First-principles data

tetragonal SrTiO3 [I4/mcm], Ca_Sr defect, substitution level 1/8
functional: DD-r²SCANH
theoretical widest gap in the density of states around E_F: 3.945 eV
theoretical occupied-unoccupied gap: 3.945 eV
lab value: SrTiO3 (perovskite, I4/mcm): band gap 3.25 eV (single crystal, 8 K, time-gated photoluminescence)